HISS run on silver orthothiophosphate [Pmn2_1, orthorhombic], +1.5% equibiaxial strain in (001) (remark: without LO-TO splitting) finished: top zone-centre optical mode = 570 1/cm
r2SCAN meta-GGA run on tantalum vanadium germanide TaVGe [Fmmm, orthorhombic] finished: room-temperature resistivity = 89.4 uOhm cm
HSE06 hybrid DFT run on magnesium zirconium nitride MgZr3N [Pmmm, orthorhombic], -3.6% equibiaxial strain in (100) finished: theoretical bandgap = 0.00 eV
r2SCAN meta-GGA run on cubic Sr2Si [Fm-3m] finished: bulk modulus K = 31 GPa
HSEsol run on Li3Pb [Fm-3m], at 3 GPa (remark: without LO-TO splitting) finished: top zone-centre optical mode = 386 1/cm
r²SCAN+D3(BJ) run on calcium lutetium tin oxide CaLu2SnO6 [R3, rhombohedral] (remark: without LO-TO splitting) finished: top zone-centre optical mode = 624 1/cm
r2SCAN meta-GGA run on white tin (elemental tin), -2% equibiaxial strain in (110) finished: volume per atom = 26.9 A^3/atom [experimental value: unstrained Sn (I41/amd): volume 27.06 Å³/atom (298 K, diffraction)]
revPBE0 run on Zn4SSeTe2 [I-42m] finished: C44 = 35.31 GPa, highest Gamma-point phonon wavenumber of the calculated cell = 265.9 1/cm, isotropic Poisson ratio (VRH) = 0.285, aggregate compressional wave velocity V_P = 4.187 km s⁻¹, v_t (polycrystal) = 2.294 km s⁻¹, Θ_D (elastic) = 258.5 K